[PET-OMat-S+D3(BJ) (machine-learned potential)] 1T-hafnium(IV) sulfide: volume = 21.5 Å³/atom
[PBE] InSbSeTe2, sheet, on the lattice of BiSbSeTe2: mean nearest-neighbour distance = 2.960 Å, separation of the outermost nuclei along the surface normal = 6.741 Å, ⟨d⟩ from the In site to its 6 NNs = 2.964 Å
[r2SCAN+rVV10] FeCoSe2 (space group #115): volume = 17.8 Å³/atom
[PBE] YSc6AlN8 (space group C2/m), -0.8% uniaxial strain along [001]: strain energy Es = 0.784 meV/atom, σ_uniaxial (tensile > 0) = -2.609 GPa
[LDA] GeBiInTe4, sheet, +0.5% biaxial strain in its plane (remark: doubtful): electron affinity χ = 4.81 eV
[PBE] Al2PtTa (space group #139): lowest zone-center optical phonon frequency (negative if imaginary) = 93.08 1/cm
[r²SCAN] 15R-carborundum: electron band mass = 0.35 m_e [observed: electron mass 1 m_e (15R)]
[PBEsol] alpha-trigermanium tetranitride, -1.5% biaxial strain in the (11-20) plane: average in-plane stress (σxx + σyy)/2 (tensile > 0) = -5.014 GPa
[PET-OMAD-S (machine-learned potential)] Al2Y3InN6 (space group #156) (remark: without LO-TO splitting): highest phonon wavenumber at q = 0 (without LO–TO splitting) = 742 1/cm
[PBEsol] MgS (space group P63mc), +2% biaxial strain in the (0001) plane (remark: without LO-TO splitting): highest phonon wavenumber at q = 0 (without LO–TO splitting) = 403 1/cm [observed: unstrained MgS (Fm-3m): highest zone-centre phonon 240 cm⁻¹ (infrared spectroscopy)]
[r²SCAN] Co3PdSi4 (space group R3), +1.5% uniaxial strain along [0001]: volume = 11.5 Å³/atom
[PBE+D3(BJ)] Zn2CdS3 (space group #119), +2% biaxial strain in the (001) plane, other dimensions held: calculated E_gap = 1.48 eV
[PBE] WC-type tungsten mononitride: DOS within ~0.2 eV of EF = 0.522 states/eV per atom, ⟨vF⟩ = 6.948 10⁵ m/s, Voigt–Reuss–Hill shear modulus = 164.4 GPa, E_Hill = 430.5 GPa, energy difference ΔE with respect to the wurtzite phase = -2.34 meV/atom [observed: WN (phase not stated): Young's modulus 390 GPa (single crystal)]
[PBEsol] In8CuAu (space group #21) (remark: doubtful: the k-mesh, or the interpolation on it, may be too coarse): DOS within ~0.2 eV of EF = 0.362 states/eV per atom
[PBEsol] NbCoSn (space group F-43m), +1.5% biaxial strain in the (001) plane, other dimensions held: strain energy Es = 9.039 meV/atom, average in-plane stress (σxx + σyy)/2 (tensile > 0) = 5.796 GPa
[PBE+D3(BJ)] AsVSe2Te2 (space group #10): density = 6.358 g/cm3, mean nearest-neighbour distance = 2.570 Å, length of lattice vector a = 5.863 Å, unit-cell parameter b = 3.544 Å, c-axis length = 6.778 Å, angle β between the conventional lattice vectors a and c = 91.97 deg